Simulation summary

Formula & Space group & System & Functional & Remark & Result & experiment \\
\hline
V$_8$Ta & I4/mmm, No. 139 & - & DFT (PBEsol) & - & calculated bandgap energy 0.00 eV & - \\
Cd$_4$HgS$_4$Te & Cm, No. 8 & - & HSE06 hybrid DFT & - & calculated bandgap energy 0.98 eV & - \\
Cs$_2$BaTe$_2$ & Ibam, No. 72 & - & HSE06 hybrid DFT & - & crystal density 3.718 g/cc; avg. NN distance r$_{NN}$ 3.538 angstrom; cell parameter a 9.290 angstrom; b 14.89 angstrom; lattice parameter c 8.500 angstrom; average nearest-neighbor distance at the 4-coordinate Ba site 3.364 angstrom & - \\
Sc$_3$Ir$_2$Mg$_3$ & P$\bar{6}$2m, No. 189 & - & HSE06 hybrid DFT & - & stiffness matrix element C33 153.8 GPa; stiffness matrix element C44 41.76 GPa; Poisson's ratio (Hill) 0.335; longitudinal sound velocity v$_l$ (polycrystalline) 4.704 km s⁻¹; aggregate shear-wave velocity V$_S$ 2.345 km s⁻¹; Debye temperature (elastic) 289.7 K & - \\
K$_4$Ta$_3$NbO$_{12}$ & Im$\bar{3}$m, No. 229 & - & AM05 & - & calculated bandgap energy 1.93 eV & - \\
lutetium triiodide & P6$_3$/m, No. 176 & - & PBEsol+D3(BJ) & doubtful: the differences between the cells may be largely numerical noise or rounding & CBM effective mass 0.70 m₀ & - \\
Sc$_2$MnNi$_3$ & Cmmm, No. 65 & +1.6% [001] uniaxial strain, lateral dimensions fixed & DFT (PBEsol) & - & avg. NN distance r$_{NN}$ 2.572 angstrom; shortest center-to-vertex distance in the Ni coordination polyhedron 2.531 angstrom; maximum distance from Ni to its first-shell neighbors 3.239 angstrom & - \\
TiMo$_3$S$_2$Se$_6$ & P3m1, No. 156 & - & GFN1-xTB (tight binding) & doubtful: it relaxed to a cell whose proportions differ from the given one's by over 8% & atomic volume 19.4 Å³ per atom & - \\
MnCoPd$_2$Ni$_8$ & P$\bar{1}$, No. 2 & +1.6% equibiaxial strain in (001) & r2SCAN meta-GGA & - & calculated bandgap energy 0.00 eV & - \\
NaSrSbCl$_6$ & P312, No. 149 & - & DFT (PBEsol) & - & CBM effective mass 1.13 m₀ & - \\
PuRh3 & Pm-3m & +3.6% biaxial strain in the (111) plane & HSE06 hybrid DFT & - & calculated bandgap energy 0.00 eV & unstrained PuRh3 (AuCu3 type, Pm-3m): band gap = 0 eV (metallic, no gap) \\
In$_2$Ga$_2$NAs$_3$ & P3m1, No. 156 & - & SevenNet-l3i5 (machine-learned potential) & without LO-TO splitting & highest optical phonon frequency at Γ 469 cm^-1 & - \\
SiO2 & Ia-3d & -0.75% biaxial strain in the (111) plane & DFT (PBEsol) & - & atomic volume 17.2 Å³ per atom & unstrained SiO2 (P3221): volume = 12.57 Å³/atom (diffraction) \\
La$_4$PdPt$_3$Si$_4$ & C2, No. 5 & +2% equibiaxial strain in (001) & DFT (PBEsol) & - & calculated bandgap energy 0.00 eV & - \\
Ni$_4$AgPdSn$_8$ & C2/m, No. 12 & -2% equibiaxial strain in (001) & vdW-DF-cx & - & mean density of states in a window of roughly ±0.4 eV centred on E$_F$ 0.357 states/eV per atom & - \\
tungsten(IV) oxide & Pbcn, No. 60 & cell parameters taken from SnO$_2$ & DFT-LDA & - & mean density of states in a window of roughly ±0.4 eV centred on E$_F$ 0.467 states/eV per atom & - \\
WTa & Cmme & - & DFT (PBEsol) & - & mean density of states in a window of roughly ±0.2 eV centred on E$_F$ 0.680 states/eV per atom; average v$_F$ 5.850 10⁵ m/s & - \\
Mo$_2$FePt$_9$ & P4/mmm, No. 123 & - & BLYP & doubtful: it includes the strain energy of another functional's geometry & ΔH$_f$ -0.12 eV atom⁻¹ & - \\
B2 iron monosilicide & - & +1.5% equibiaxial strain in (111) & r2SCAN+rVV10 & doubtful: the k-mesh, or the interpolation on it, may be too coarse & mean density of states in a window of roughly ±0.2 eV centred on E$_F$ 0.262 states/eV per atom; average v$_F$ 1.460 10⁵ m/s & - \\
CoSbTe & Pmn2$_1$, No. 31 & - & r2SCAN meta-GGA & - & R at 589 nm 52.22 %; n at 589 nm 4.840; k at 589 nm 2.532; n at 193 nm 1.341; k at 193 nm 2.130 & - \\
Ba2ScSe4 & I4/mmm & - & TM & doubtful: the average over energy may be far from the value at the Fermi level itself, and can even change the other way & mean density of states in a window of roughly ±0.2 eV centred on E$_F$ 1.033 states/eV per atom & - \\
CrFe3Te4 & P-43m & -2% biaxial strain in the (001) plane & v2-sregTM & doubtful: the cells may be in different spin or electronic states, so their differences needn't come from the stated change & mean density of states in a window of roughly ±0.2 eV centred on E$_F$ 0.390 states/eV per atom; spin polarization ratio near the Fermi energy -22.48 %; max. atomic spin moment m$_s$ 2.478 Bohr magnetons & - \\
PtPd3Ge4 & Pm & - & SOGGA11 & - & mean density of states in a window of roughly ±0.2 eV centred on E$_F$ 0.271 states/eV per atom & - \\
MgHg$_4$S$_5$ & P3m1, No. 156 & P3m1 configuration, 10% heteroatomic pairs & r2SCAN+D4 & doubtful: it includes the strain energy of another functional's geometry & ΔH$_f$ -0.52 eV atom⁻¹ & - \\